Calculated properties

Task: estimate the GGA-PBE result for Sn substituting for Ti in rock-salt TiN (Fm-3m) (1 in 16).
Answer: substitution energy 6.5 eV

Task: estimate the GGA-PBE result for the (010) face of rhombohedral CdCrTe₂ (R3m, No. 160) (film 8.9 angstroms in thickness) (remark: doubtful: it includes the strain energy of another functional's geometry).
Answer: specific surface energy 0.2 J/m2

Task: estimate the GGA-PBE result for a (110) slab of PdAl (~9 Å thick, outermost Al replaced by Ca).
Answer: work function Φ 1.6 eV

Q: What does r²SCAN give for Au_{Cd} in tetragonal SrCd₂PAs (P4mm, No. 99) (substitution level 1/12)?
A: The substitution energy is 0.6 eV.

Task: estimate the SevenNet-0+D3(BJ) (machine-learned potential) result for orthorhombic Sb₂Te₃ (Pnma, No. 62) (remark: without LO-TO splitting).
Answer: highest Γ-point phonon frequency 150 cm⁻¹
In experiments on Sb2Te3 (rhombohedral), the highest zone-centre phonon is 165 cm⁻¹ (A1g mode).

Q: What does r²SCAN give for beta-FeB (Pnma, No. 62)?
A: The N(E) within ~0.2 eV of EF is 0.591 states/eV per atom, the spin polarisation near the Fermi level is -36.30 % and the maximum site-projected spin moment is 1.959 μ_B.
Experimentally, it has an ordered moment of 1.1 μB (for Fe, 4 K, magnetisation).

Q: What does LDA give for orthorhombic FeCoNi (Imm2, No. 44)?
A: The unit-cell edge length a is 2.395 Å, the unit-cell parameter b is 3.481 Å, the lattice constant c is 7.310 Å, the D_calc is 9.452 g/cm^3, the mean nearest-neighbor separation is 2.395 Å and the shortest interatomic contact is 2.395 Å.

Q: What does RPBE give for MoW2O9 (P-3m1)?
A: The frequency of the highest optical mode at Γ in the computed cell is 997.8 cm⁻¹.

Task: estimate the PET-OMAD-S (machine-learned potential) result for tetragonal Ta₂NbC₃ (I4/mmm, No. 139) (remark: without LO-TO splitting).
Answer: highest Γ-point phonon frequency 636 cm⁻¹

Q: What does LDA give for KNaGa3 (I4/mmm)?
A: The c33 is 49.66 GPa, the c44 is 6.50 GPa, the frequency of the highest optical mode at Γ in the computed cell is 318.9 cm⁻¹ and the νH is 0.295.

Q: What does GGA-PBEsol give for orthorhombic LaBi₂ (Cmce, No. 64)?
A: The computed bandgap is 0.0 eV.

Q: What does GGA-PBEsol give for the (110) face of tetragonal ZrTiN₂ (P4/mmm, No. 123) (film 8.8 angstroms in thickness)?
A: The N(E) within ~0.2 eV of EF is 0.482 states/eV per atom.

Q: What does GGA-PBE give for monoclinic Zn₂GaAl₂InO₈ (C2/m, No. 12)?
A: The volume is 11 Å³ per atom.

Q: What does PET-OMAD-S (machine-learned potential) give for the (100) face of orthorhombic HfPtGe₂ (Pmn2₁, No. 31) (film 7.7 angstroms in thickness)?
A: The specific surface energy is 1.4 J/m2.

Task: estimate the HSEsol result for Hf_{Zr} in tetragonal BaSrZr₂O₆ (I-42m, No. 121) (substitution level 1/8).
Answer: computed width of the largest electronic gap close to EF 5.002 eV and computed occupied-unoccupied gap 5.002 eV

Q: What does GGA-PBE give for orthorhombic Ba₂SrTi₃O₉ (Pmm2, No. 25)?
A: The unit-cell edge length a is 3.974 Å, the unit-cell parameter b is 11.92 Å and the lattice constant c is 4.147 Å.